First-principles data

Mo2WRu3Ni6 (C2/m) by DFT-r2SCAN => unit-cell parameter a 9.137 Å, cell parameter along the b axis 5.136 Å, length of lattice vector c 6.372 Å, ρ 11.46 g/cm^3, mean nearest-neighbour (NN) spacing 2.561 Å, lattice angle β of the conventional cell 92.21 degrees
ordered Si0.5Sn0.5 (P-6m2), at 0.5 GPa by DFT-HSE06 => unit-cell parameter a 4.216 Å, length of lattice vector c 6.961 Å, ρ 4.551 g/cm^3, mean nearest-neighbour (NN) spacing 2.477 Å, smallest first-neighbour distance of silicon 2.363 Å, largest Si–ligand distance in the first coordination shell 2.590 Å
MnRuNiAl (F-43m) by DFT-r2SCAN => unit-cell parameter a 5.875 Å, ρ 7.916 g/cm^3, mean nearest-neighbour (NN) spacing 2.544 Å, smallest first-neighbour distance of manganese 2.544 Å, largest Mn–ligand distance in the first coordination shell 2.544 Å
SrAg6F8 (R-3) by DFT-PBEsol => unit-cell parameter a 9.179 Å, length of lattice vector c 9.415 Å, ρ 6.431 g/cm^3, mean nearest-neighbour (NN) spacing 2.251 Å, smallest first-neighbour distance of fluorine 2.231 Å, largest F–ligand distance in the first coordination shell 2.810 Å
Sc6Ga2O (Fm-3m) by DFT-r2SCAN => unit-cell parameter a 8.756 Å, ρ 4.207 g/cm^3, mean nearest-neighbour (NN) spacing 2.384 Å
Ag2HgSnSe2Te2 (Fmm2) by DFT-r2SCAN => unit-cell parameter a 8.756 Å, cell parameter along the b axis 8.999 Å, length of lattice vector c 12.61 Å, ρ 6.340 g/cm^3, mean nearest-neighbour (NN) spacing 2.672 Å, mean separation ⟨d⟩ between silver and its 4 closest neighbors 2.711 Å
Ti3TaC (Pm-3m) by DFT-r2SCAN => unit-cell parameter a 4.216 Å, ρ 7.460 g/cm^3, mean nearest-neighbour (NN) spacing 2.282 Å
K3ZnF6 (P-1) by DFT-PBEsol => unit-cell parameter a 5.982 Å, cell parameter along the b axis 6.051 Å, length of lattice vector c 6.212 Å, ρ 3.014 g/cm^3, mean nearest-neighbour (NN) spacing 2.146 Å
Ba2SrMn2O8 (R-3m) by DFT-r2SCAN => unit-cell parameter a 5.668 Å, length of lattice vector c 21.12 Å, ρ 5.088 g/cm^3, mean nearest-neighbour (NN) spacing 1.886 Å, mean separation ⟨d⟩ between manganese and its 4 closest neighbors 1.686 Å
Ba4N2HI (R-3m) by DFT-r2SCAN => unit-cell parameter a 4.116 Å, length of lattice vector c 45.65 Å, ρ 5.246 g/cm^3, mean nearest-neighbour (NN) spacing 2.931 Å
Mg3Pt2Au (P4/mmm), -1.5% biaxial strain in the (110) plane by DFT-r2SCAN => unit-cell parameter a 3.024 Å, length of lattice vector c 10.40 Å, ρ 11.53 g/cm^3, mean nearest-neighbour (NN) spacing 2.706 Å, smallest first-neighbour distance of platinum 2.683 Å, largest Pt–ligand distance in the first coordination shell 3.024 Å
CaZn2N2 (P-3m1) by DFT-r2SCAN => unit-cell parameter a 3.448 Å, length of lattice vector c 5.990 Å, ρ 5.355 g/cm^3, mean nearest-neighbour (NN) spacing 2.170 Å; vs experiment: a = 3.464, c = 6.01 Å (powder X-ray diffraction)